Simulation summary

B1WC predicts that Cd3Zn2STe4 (space group Cm) has a computed band gap of 1.53 eV.
OFR2 predicts that hexagonal Cu3In2Ge (space group P6/mmm) (same cell size and shape as Ni3In2Ge) has a computed band gap of 0.00 eV.
DFT (r2SCAN) gives post-perovskite magnesium metagermanate (space group Cmcm) (uniaxial strain ∥ [010]: +2.25%, transverse dimensions constant) a computed band gap of 3.50 eV. Measurements on unstrained MgGeO3 (Pbca) find an optical gap of 5.68 eV (polycrystal, 295 K, diffuse reflectance).
HSEsol gives triclinic Zn3CdSb4P4 (space group P1) a computed band gap of 0.32 eV.
hybrid DFT (HSE06) predicts that trigonal RaSrPd2O6 (space group P3m1) has a computed band gap of 3.35 eV.
hybrid DFT (HSE06) gives HfZrN2 (space group I41/amd) a computed band gap of 0.00 eV.
DFT (r2SCAN) predicts that orthorhombic YNiAg (space group Cmcm) has a computed band gap of 0.00 eV.
HSE06+D3(BJ) predicts that 1T-tantalum diselenide (uniaxial strain ∥ [1-100]: -2%) has a computed band gap of 0.00 eV. Experimentally, unstrained TaSe2 (P63/mmc) has a band gap of 0 eV (a metal, no gap).
PBEsol+D3(BJ) predicts that orthorhombic ordered In0.25Ga0.75P (space group Pmm2) has a computed band gap of 1.34 eV.
HISS predicts that monoclinic Cd2Si2AsN3 (space group C2) has a computed band gap of 1.46 eV.
hybrid DFT (HSE06) gives tetragonal ZrPtAg (space group I4mm) (same cell size and shape as TiPtAg) a computed band gap of 0.00 eV.
hybrid DFT (HSE06) gives trigonal CaSn2Te3 (space group P-3m1) a computed band gap of 0.95 eV.
DFT-LDA gives hexagonal germanium diselenide (GeSe2) (space group P63mc) (biaxial ε_∥ = -4.5%, (0001) plane) a computed band gap of 0.00 eV. In experiments on unstrained GeSe2 (amorphous), the optical gap is 2.2 eV (optical absorption).
PBEsol0 gives tetragonal ordered Mg0.25Zn0.75Se (space group P-4m2) a computed band gap of 3.14 eV.
GW (G0W0@PBEsol) predicts that rhombohedral K2MgC2O6 (space group R-3m) has a computed band gap of 7.35 eV.
r²SCAN-L predicts that MgAgSe2O6 (space group C2/m) (-1.2% uniaxial strain along [100]) has a computed band gap of 0.00 eV.
hybrid DFT (HSE06) predicts that monoclinic Ba3Rh6Zn2Cd (space group C2/m) has a computed band gap of 0.00 eV.
DFT (PBEsol) predicts that rhombohedral SrMgSSe (space group R3m) has a computed band gap of 2.32 eV.
hybrid DFT (HSE06) predicts that LiZn2GaS4 (space group I-42m) has a computed band gap of 3.71 eV.
hybrid DFT (HSE06) predicts that rhombohedral ordered AlAs0.2Sb0.8 (space group R3m) has a computed band gap of 1.12 eV.
hybrid DFT (HSE06) predicts that 9R-barium ruthenate (space group R-3m) (uniaxial strain ∥ [11-20]: -3.6%, transverse dimensions constant) has a computed band gap of 0.00 eV.
hybrid DFT (HSE06) predicts that trigonal Cd5SnS4Te2 (space group P3m1) has a computed band gap of 0.93 eV.
hybrid DFT (HSE06) gives orthorhombic calcium indate (CaIn2O4) (space group Cmcm) a computed band gap of 3.18 eV. In experiments on CaIn2O4 (orthorhombic, Pnma), the band gap is 3.88 eV (powder, diffuse reflectance).
hybrid DFT (HSE06) predicts that rhombohedral LaAuO2 (space group R-3m) (biaxial ε_∥ = +1.5%, (0001) plane) has a computed band gap of 3.58 eV.